DFT results

With PBE, we obtain for SnFe₃Si in R3m, rhombohedral (+1% (0001) biaxial strain) a unit-cell edge length a of 5.177 Å, a lattice constant c of 18.88 Å, a density ρ of 7.147 g/cm3, an average distance from each atom to its closest neighbor of 2.484 Å, a minimum distance from Si to its nearest neighbors of 2.458 Å and a longest Si bond length in the first coordination shell of 2.595 Å.
As measured, unstrained BaMnSb2 (I4/mmm) has a volume of 31.22 Å³/atom (diffraction). With SevenNet-l3i5 (machine-learned potential), we obtain for BaMnSb2 in I4/mmm (+1.5% uniaxial strain along [110]) a volume of 31.1 A^3/atom.
Calculations on WMo2ReS8 in Pmm2 with r2SCAN+D3(BJ) yield a volume of 17.9 A^3/atom.
With Tersoff (force field), we obtain for 51R-SiC in R3m (+1.5% uniaxial strain along [0001]) an E(ε) − E(0) of 3.862 meV atom⁻¹ and a uniaxial stress (+ tensile, − compressive) of 8.110 GPa.
Calculations on Sn₂SiGe₇C₁₀ in C2, monoclinic (shear strain of +1.5% between the [100] and [001] directions) with HSE06 yield a calculated smallest valence-to-conduction band gap at the same k-point of 2.158 eV.
Calculations on ReW₃ in Immm, orthorhombic (ε_[010] = -1.6%, uniaxial) with EAM (force field) yield an E(ε) − E(0) of 5.663 meV atom⁻¹ and a uniaxial stress (+ tensile, − compressive) of -7.789 GPa.
With PBEsol, we obtain for a freestanding sheet of copper(II) bromide a maximum local spin moment of 0.000 μ_B.
Calculations on Pd₃Mn₄YO₁₂ in Im-3, cubic with PBE+U yield an enthalpy of formation of -1.79 eV per atom.
With r2SCAN, we obtain for a freestanding sheet of Sc₂Sb₂SeS₃Te₂ (remark: doubtful) an EA of 4.67 eV.
With PBE, we obtain for SnGaCuAg₅ in Pmm2, orthorhombic (ε_[100] = +1.5%, uniaxial) a longest Ga bond length in the first coordination shell of 2.965 Å and a mean ε_trans of -0.517 %.
With PET-OMat-S (machine-learned potential), we obtain for PbGe₁₅ in P3m1, trigonal a lowest Γ-point phonon frequency excluding acoustic modes (imaginary reported as negative) of 23.73 cm⁻¹.
With PBE+D3(BJ), we obtain for YSbTe4 in P-6m2 a volume of 31.7 A^3/atom.
With r2SCAN, we obtain for ordered In₀.₇₅Sc₀.₂₅N in Pc, monoclinic a volume of 15.3 A^3/atom.
Calculations on Sb₂As₂Se₃Te₃ in Pm, monoclinic with PET-OMAD-S+D3(BJ) (machine-learned potential) (remark: without LO-TO splitting) yield a highest optical phonon frequency at Γ of 226 cm⁻¹.
With PBEsol, we obtain for Al₂GaAs₃ in P3m1, trigonal (ε_[1-100] = +0.8%, uniaxial) a volume of 22.9 A^3/atom.
With PBEsol, we obtain for MnMoWB₂ in Cmmm, orthorhombic a unit-cell edge length a of 8.114 Å, a lattice constant b of 8.129 Å, a lattice constant c of 3.147 Å, a density ρ of 11.40 g/cm3, an average distance from each atom to its closest neighbor of 2.128 Å and a minimum distance from Mo to its nearest neighbors of 2.307 Å.
Calculations on W4S5Se3 in Pm (Pm order with 25% unlike pairs) with LDA (remark: doubtful: it includes the strain energy of another functional's geometry) yield an energy measured from that of the Pm ordering with an unlike-pair fraction of 35% of -1.068 meV atom⁻¹.
Calculations on TaSi₂C₂Sn in P3m1, trigonal with PBEsol yield a volume of 14.2 A^3/atom.
Calculations on SnHg₃Se₂Te₂ in Pmmm, orthorhombic with PET-MAD-S 1.6 (machine-learned potential) yield a volume of 27.0 A^3/atom.
With HSE06@PBE, we obtain for LiAlO2 in P63/mmc a calculated VBM–CBM gap of 5.44 eV.
In the lab, BiSBr (Pnma) shows a volume of 26.00 Å³/atom (diffraction). With CHGNet 0.3.0+D3(BJ) (machine-learned potential), we obtain for demicheleite-(Br) (bismuth sulfobromide) (remark: doubtful: it relaxed to a cell whose proportions differ from the given one's by over 8%) a volume of 25.2 A^3/atom.
With MACE-MPA-0 (machine-learned potential), we obtain for ZnNi₃Ru₂ in P4/mmm, tetragonal an enthalpy of formation of 0.03 eV per atom.
Calculations on CdCO in I212121 with PBE yield a calculated smallest valence-to-conduction band gap at the same k-point of 0.167 eV.
Calculations on CdZn2Te3 in P3m1 (-2% uniaxial strain along [1-100]) with PBE yield a volume of 31.4 A^3/atom.
With PET-OMat-S (machine-learned potential), we obtain for TiTaCo2 in P4/mmm an enthalpy of formation of -0.28 eV per atom.
Calculations on MoV₄Ti in F-43m, cubic (ε_[001] = +0.8%, uniaxial) with CHGNet 0.3.0 (machine-learned potential) yield an E(ε) − E(0) of 0.247 meV atom⁻¹ and a uniaxial stress (+ tensile, − compressive) of 0.688 GPa.
With r2SCAN+D3(BJ)-ATM, we obtain for Mg2GaVP4 in I-4 a volume of 21.8 A^3/atom.
Calculations on MgV2O4 in I41/amd (+1% biaxial strain in the (001) plane, other dimensions held) with PBEsol yield an electronic density of states near the Fermi level (within about 0.4 eV) of 0.651 states/eV per atom, an E(ε) − E(0) of 2.595 meV atom⁻¹ and an average of the two in-plane principal stresses (tension taken as positive) of 3.873 GPa.
Calculations on NiCo₃GeSi₃ in Pm, monoclinic with LDA yield an electronic density of states near the Fermi level (within about 0.2 eV) of 0.397 states/eV per atom.
Calculations on Fe₂Mn in C2/m, monoclinic with revTPSS (remark: doubtful: it includes the strain energy of another functional's geometry) yield an enthalpy of formation of 0.04 eV per atom.
With r2SCAN, we obtain for a freestanding sheet of vanadium(III) oxychloride (+2% in-plane biaxial strain) a net spin moment of 0.67 μB per atom.
With PBE, we obtain for LaTaO4 in Cmc21 (-2.4% biaxial strain in the (001) plane) a longest Ta bond length in the first coordination shell of 2.166 Å and a strain component in the direction normal to (001) of 2.533 %.